First-principles data

- KLiUF8 (I-4, No. 82): HSE06 V/N 15.7 Å³ per atom
- RbBF4 (I41/amd, No. 141): GGA-PBE V/N 16.2 Å³ per atom [measured: RbBF4 (Pnma): volume 15.61 Å³/atom (diffraction)]
- WO2 (P21): r²SCAN shear modulus 140 GPa, elastic modulus (E) 353 GPa
- Ho2PtCu3Si4 (P-4m2, No. 115): r²SCAN (remark: 4f moments left out) magnetic moment 0.00 μB/atom
- MoHg2P2S2 (P3m1, No. 156): r2SCAN+rVV10 shear modulus 20 GPa, elastic modulus (E) 52 GPa
- Zn2SiS4 (P-42m, No. 111): r2SCANh formation energy from the elements -0.89 eV atom⁻¹
- NaLiS (P4/nmm, No. 129): r²SCAN V/N 17.4 Å³ per atom
- Cu2MoTe4 (I-42m): r2SCAN+rVV10 calculated smallest direct bandgap minus fundamental bandgap of an isolated layer 0.48 eV, isolated-layer ionization energy IE (work function if metallic) 4.80 eV, vacuum potential step across an isolated monolayer 0.00 eV, calculated band gap shift of the free-standing single layer relative to the bulk 0.03 eV, areal magnetization of an isolated monolayer 0 μB per nm²
- NbTcO4 (Pc, No. 7): r²SCAN magnetic moment 0.00 μB/atom
- FeCoIrAl (F-43m, No. 216): r²SCAN formation energy from the elements -0.56 eV atom⁻¹
- K4PdP2S8 (P-1, No. 2): HSE06 calculated Eg (direct) 2.82 eV
- thiospinel MnSc2S4: r2SCAN+rVV10 magnetic moment 0.00 μB/atom
- Zr2Al (I4/mmm): GGA-PBE D_calc 5.58 g/cm^3, energy above the convex hull of competing phases 92 meV per atom, energy of cohesion 5.56 eV atom⁻¹, total DOS at the Fermi energy 0.86 per eV per atom [measured: Zr2Al (phase not stated): density 5.654 g/cm³ (X-ray density)]
- Fe2SeS3 (P21): HSE06 calculated electronic band gap 1.87 eV
- Sm3O3I2Cl (Cmme, No. 67): GGA-PBE (remark: 4f moments left out) magnetic moment 0.00 μB/atom
- ordered inverse spinel Zn2TiO4: r²SCAN ε∞ (r2SCAN) 4.86